compound  symmetry  system  functional  average volume per atom [Å³ per atom]  experimental value
corundum-type gallium oxide  -  -  SevenNet-0 (machine-learned potential)  10  Ga2O3 (C2/m): volume 10.44 Å³/atom (273 K, diffraction)
Sr$_{2}$RuO$_{2}$S$_{2}$  Imm2, orthorhombic  uniaxial [001] strain of +1%  PBE  19  -